Simulation summary

* Mn2RuPd6 (Fmmm): PBEsol+DMFT largest local d moment surviving at long times in the paramagnet 3.790 μ_B, maximum instantaneous local moment of a d shell 3.917 μ_B
* Ca2LaPt2PdGa3 (Amm2), at 6 GPa: WC calculated E_gap 0.00 eV
* CdLi2S2Se2Si (C2, No. 5): PET-MAD-S 1.6 (machine-learned potential) bulk modulus K 41 GPa
* AsCaO6Sb (P-31m, No. 162), at the lattice parameters of SrSbAsO6: AM05 electron effective mass m* 0.48 m0
* Ru2Cu3PtAl6 (P4/mmm): GGA-PBEsol (remark: without LO-TO splitting) maximum zone-center phonon frequency (no LO-TO splitting) 409 cm-1
* silver aluminum gallium selenide Ag2AlGaSe4 (I-4, No. 82): GGA-PBEsol mean atomic volume 24.2 A^3/atom
* Ag2HfO6Te (R3, No. 146): r²SCANh optical absorption threshold at 10 per micron 3.964 eV, power reflection coefficient at 589 nm 12.27 %, n(589 nm) 2.078, 589 nm extinction coefficient 0.006, n(193 nm) 2.287, 193 nm extinction coefficient 0.567
* lanthanum oxide La4O3 (I4/mmm, No. 139), +0.5% equibiaxial strain in (001): HSE average DOS within approximately ±0.2 eV of the Fermi level 0.486 states/eV per atom
* NbGe2 (I4/mmm): r²SCAN a 3.387 Å, cell parameter along the c axis 8.506 Å, theoretical density 8.106 g/cc, average nearest-neighbor distance ⟨dNN⟩ 2.770 Å, smallest first-neighbour distance of germanium 2.770 Å, d_max from Ge to its first coordination shell 2.861 Å [lab value: NbGe2 (CrSi2 type, P6222): density = 8.2 g/cm³ (x-ray density)]
* Ge2Pt3SiZr3 (P-62m, No. 189): GGA-PBEsol softest optical mode frequency at q = 0 (negative if unstable) 46.34 cm-1
* Nb5Pb (Cmmm), +1% biaxial strain in the (010) plane, other dimensions held: MACE-MPA-0 (machine-learned potential) E_strained − E_unstrained 4.586 meV/atom, mean in-plane normal stress in the tension-positive convention 3.757 GPa
* post-aragonite CaCO3 (Pmmn), at 8 GPa: GGA-PBEsol mean atomic volume 9.5 A^3/atom [lab value: CaCO3 (R-3c) at ambient pressure: volume = 12.27 Å³/atom (diffraction)]
* CFGdN2 (Cmcm, No. 63): HSE magnetic moment 1.40 μB/atom
* Ta-W-Mo compound TaW2Mo13 (P4/mmm, No. 123): PET-MAD-S 1.6 (machine-learned potential) softest optical mode frequency at q = 0 (negative if unstable) 105.7 cm-1
* aluminum silicide Al6Si5 (R-3c, No. 167): r²SCAN+D3(BJ) calculated E_gap 0.77 eV
* Nb-Au compound NbAu2 (P6/mmm, No. 191): MACE-MPA-0 (machine-learned potential) bulk modulus K 194 GPa
* GeSn6C (R3m): GGA-PBEsol enthalpy of formation 0.58 eV per atom
* FeIrNi6 (P4/mmm): LDA longitudinal sound speed in the polycrystalline material 5.868 km/s, transverse wave speed cT in a polycrystalline solid 3.017 km/s, elastic-constant Debye temperature TD 456.6 K
* B20 iron monosilicide, uniaxial [110] strain of -1.5%: M06-SX (remark: doubtful: the k-points may have missed a band edge, or a crossing of bands) calculated minimum vertical band gap 2.130 eV [lab value: unstrained FeSi (P213): smallest direct gap = 0.08 eV (single crystal, 4.2 K, infrared reflectivity and THz spectroscopy)]
* Cr-Rh-Pt compound Cr2Rh5Pt (I4/mmm, No. 139): PET-OMat-S (machine-learned potential) elastic modulus C44 177.6 GPa, νH 0.230, longitudinal sound speed in the polycrystalline material 5.763 km/s, transverse wave speed cT in a polycrystalline solid 3.415 km/s, elastic-constant Debye temperature TD 469.1 K
* Cu3SbTe4 (I-42m, No. 121): r²SCAN average DOS within approximately ±0.2 eV of the Fermi level 0.297 states/eV per atom
* Zr-W compound Zr3W2 (I4/mmm, No. 139), at the lattice parameters of Ta3W2: GGA-PBEsol calculated E_gap 0.00 eV
* pyrite-type N2Si, uniaxial [001] strain of +1.2%: HSE12 calculated minimum vertical band gap 7.804 eV
* C28H30O2S2 (P-1, No. 2), 2 GPa: HSE06+D3 mean atomic volume 8.4 A^3/atom [lab value: C28H30O2S2 (P-1) at ambient pressure: volume = 9.95 Å³/atom (293 K, diffraction)]
* Ti-Au-Ag compound Ti2AuAg (Pmma, No. 51): PET-OMAD-S (machine-learned potential) (remark: without LO-TO splitting) maximum zone-center phonon frequency (no LO-TO splitting) 285 cm-1
* MgPd4Pt4 (I4/mmm), on the lattice of MgPd4Au4: vdW-DF2 average DOS within approximately ±0.2 eV of the Fermi level 1.285 states/eV per atom
* rubidium magnesium silver telluride RbMgAgTe2 (I-4m2, No. 119): PET-MAD-S 1.6 (machine-learned potential) (remark: without LO-TO splitting) maximum zone-center phonon frequency (no LO-TO splitting) 246 cm-1
* CdGaSbSe (R3m): HSE calculated minimum vertical band gap 0.909 eV
* Ta-V-Fe compound Ta4VFe5 (P4/mmm, No. 123): r²SCAN+rVV10 (remark: doubtful) average DOS within approximately ±0.2 eV of the Fermi level 0.665 states/eV per atom, spin polarisation of the electronic states near the Fermi level 50.43 %, maximum local spin moment 2.062 μ_B
* CS14 (R-3m), at 1.5 GPa: HSE06+D3(BJ) mean atomic volume 22.5 A^3/atom [lab value: CS14 (R-3m) at ambient pressure: volume = 25.30 Å³/atom (diffraction)]
* Al7As3N2P2 (Cm, No. 8), at the lattice parameters of Ga7N2P2As3: r²SCAN calculated minimum vertical band gap 1.349 eV
* zinc cadmium tin oxide Zn5CdSnO8 (Immm, No. 71): r²SCAN optical absorption threshold at 10 per micron 3.413 eV, power reflection coefficient at 589 nm 14.17 %, n(589 nm) 2.207, 589 nm extinction coefficient 0.006, n(193 nm) 2.105, 193 nm extinction coefficient 0.738